SrRh2Ge2 in I4/mmm; DFT (r2SCAN); density: 7.63 g/cm³; energy above competing phases: -110 meV/atom; cohesive energy: 4.93 eV/atom; states at Fermi level: 0.26 per eV per atom
tetragonal NaGaTe2 in I4/mcm, No. 140; r2SCANh; electronic permittivity: 7.51; lowest optical vibration at Γ: 55 cm⁻¹; highest vibration at Γ, with the longitudinal shift: 235 cm⁻¹
Sr2Ni5Zn5 in Cmmm, (100) surface, no spin; DFT (r2SCAN); work function: 3.8 eV
γ-TeO2 in P212121, No. 19; DFT (r2SCAN); shear modulus: 29 GPa; Young's modulus: 65 GPa [expt.: TeO2 (amorphous): Young's modulus = 50.7 GPa (298 K, ultrasonic); TeO2 (paratellurite, P41212): shear modulus = 19 GPa (298 K, isotropic average)]
trigonal Ti3MoAl2 in P-3m1, No. 164; DFT (r2SCAN); shear modulus: 76 GPa; Young's modulus: 193 GPa
orthorhombic Nb4SnC2 in Cmcm, No. 63; linear response in r2SCAN; electron-phonon coupling λ in r2SCAN: 0.79
orthorhombic CrCoB3 in Cmcm, No. 63; DFT (r2SCAN); energy of formation: -0.3 eV per atom
monoclinic Mn2Fe3 in C2/c, No. 15, (20-1) face; DFT (r2SCAN); work function: 4.5 eV
monoclinic Ag2HgSiSeS3 in Cm, No. 8; r2SCAN+rVV10; shear modulus: 15 GPa; Young's modulus: 40 GPa
monoclinic C2H5N3S2 in P21/c, No. 14; r2SCAN+rVV10; energy of formation: -0.2 eV per atom
rhombohedral Lu2CI2 in R-3m, No. 166; HSE06+D3; calculated band gap: 1.0 eV
1T-HfS2; DD-r2SCANH with spin-orbit coupling; calculated band gap: 1.8 eV [expt.: band gap = 1.99 eV (1T, CdI2-type, 300 K, optical absorption)]
monoclinic Cu2Al2TeSe3 in C2, No. 5; DFT (r2SCAN); lowest frequency by r2SCAN among the optical phonons at the zone's centre and the waves that double the cell: 51 cm⁻¹
orthorhombic Co2Ge in Pnma, No. 62; DFT (r2SCAN); width of the hyperbolic range of photon energy: 0.00 eV; chroma C*: 5; lightness L*: 79; redness a*: 1; yellowness b*: 5; least plasma energy over polarisations: 2.93 eV
monoclinic BiMg2O4 in C2/m, No. 12; DFT (r2SCAN); density: 5.93 g/cm³; energy above competing phases: 135 meV/atom; cohesive energy: 4.48 eV/atom
trigonal MgSb4Se7 in P-3m1, No. 164; DFT (r2SCAN); net moment: 0.0 μB per atom